Simulation summary

LiK2CsCl4 in Cmmm, No. 65 | HISS+SOC | mean atomic volume 30 Å3/atom
CdSnAsBi in I212121, No. 24 | HSE06 | mean atomic volume 33 Å3/atom
AgPd4Y in F-43m, No. 216 | WC | mean atomic volume 17 Å3/atom
ditantalum nitride (Ta2N) in P63/mmc, No. 194 | HSE06 | mean atomic volume 13 Å3/atom
Ti4CN3 in Cmmm, No. 65 | LDA | mean atomic volume 9 Å3/atom
Zn2TiSi in P4/mmm, No. 123, +2% biaxial strain in the (001) plane | HSE06 | mean atomic volume 15 Å3/atom
Ni4Y3La in Cm, No. 8 | MACE-MPA-0 (machine-learned potential) | mean atomic volume 21 Å3/atom
TiPdAl in P63/mmc, +1% biaxial strain in the (0001) plane | PBEsol | mean atomic volume 15 Å3/atom
GaPt2Mg in P4/mmm, No. 123 | LDA | mean atomic volume 14 Å3/atom
Mg2Si in P-62m | r2SCAN | mean atomic volume 19 Å3/atom; vs expt.: Mg2Si (Fm-3m): volume = 21.34 Å³/atom (diffraction)
La2P in I41/amd | HSE06 | mean atomic volume 34 Å3/atom
GeSi2 in P-3m1, No. 164, at 1.5 GPa | r2SCAN | mean atomic volume 21 Å3/atom
SnCu2Mg4Ge in P-6m2, No. 187 | PBEsol | mean atomic volume 18 Å3/atom
YbCs2Cl4 in I4/mmm, No. 139, at 4.5 GPa | r2SCAN | mean atomic volume 31 Å3/atom
AgZr5 in P4/mmm, No. 123 | PET-MAD-S 1.6 (machine-learned potential) | mean atomic volume 22 Å3/atom
ordered Sr0.5Ca0.5F2 in P4/nmm, No. 129, 2 + 2 superlattice | LDA | mean atomic volume 14 Å3/atom
Al4InP4Sb in R3m, No. 160 | PBEsol | mean atomic volume 23 Å3/atom
hexagonal Sb2Te in P-3m1, +2% biaxial strain in the (0001) plane | BEEF-vdW | mean atomic volume 35 Å3/atom
Zn6SeSTe4 in I222, -2.4% biaxial strain in the (010) plane | HSE06 | mean atomic volume 23 Å3/atom
AlCr in Cmcm, No. 63 | r2SCAN (remark: doubtful) | mean atomic volume 13 Å3/atom
InBi5S2Se2Te5 in Cm | rVV10 | mean atomic volume 33 Å3/atom
MgBeGe2P4 in I-4, -1.2% biaxial strain in the (001) plane | CHGNet 0.3.0+D3(BJ) (machine-learned potential) | mean atomic volume 19 Å3/atom
AlAuTi in Cmcm, No. 63 | r2SCAN+SOC | mean atomic volume 16 Å3/atom
IrV in C2/m, No. 12 | vdW-DF3-opt2 | mean atomic volume 14 Å3/atom; vs expt.: IrV (P4/mmm): volume = 13.79 Å³/atom (diffraction)